Computed values

According to DFT (LDA), a sheet of W2ReS5Se (remark: doubtful) has an electron work function of 4.28 eV. At the rev-vdW-DF2 level, TaNbN2(100) (space group Imm2) (4.4 Å film) shows an electron work function of 4.25 eV. According to DFT-PBEsol, gamma-triphosphorus pentanitride(100) (6.5 Å film) has an electron work function of 6.55 eV. According to optB88-vdW, the (010) surface of IrPtSi2 (space group Pmc21) (12.0 Å film) has an electron work function of 4.78 eV. According to DFT-PBEsol, a (010) film of TiMo (about 9 Å thick ({110} on the underlying cubic axes), with Nb for the outermost Ti) has an electron work function of 4.77 eV. According to DFT-PBE, the (001) facet of palladium diselenide (PdSe2) (space group Pa-3) (6.2 Å film) has an electron work function of 5.11 eV. Experimentally, PdSe2 (puckered pentagonal layered, Pbca) has a work function of 4.88 eV (film, 20 layers, Kelvin probe force microscopy). According to DFT-PBE, TiNiSi4(11-20) (space group R-3m) (7.3 Å film) has an electron work function of 4.53 eV. At the revPBE level, TiNiSi2(100) (space group Pmn2_1) (9.5 Å film) shows an electron work function of 4.19 eV. According to DFT-PBEsol, TiVSi4(010) (space group Amm2) (5.2 Å film) has an electron work function of 4.58 eV. At the DFT (LDA) level, a sheet of MnPSe3 (space group C2/m) (1 layer) shows an electron work function of 5.05 eV. According to DFT-PBEsol, the (110) surface of LiMg2Ga (space group Fm-3m) (6.9 Å film) has an electron work function of 3.59 eV. At the RPBE level, a (100) film of manganese aluminum germanide (MnAlGe) (about 8 Å thick, with Cr for the outermost Mn) shows an electron work function of 4.14 eV. At the DFT-PBE level, AlB2P2Sb(11-20) (space group P3m1) (5.4 Å film) shows an electron work function of 4.81 eV. According to RPBE, HfWO4(100) (space group Cmmm) (10.2 Å film) has an electron work function of 4.50 eV. According to r2SCAN+rVV10, hcp cadmium(10-10) (15.2 Å film) has an electron work function of 4.10 eV. As measured, Cd (P63/mmc) has a work function of 4.1 eV (average value). At the DFT-r2SCAN level, a (100) film of nickel germanide (NiGe) (about 8 Å thick, with Si for the outermost Ge) shows an electron work function of 4.86 eV.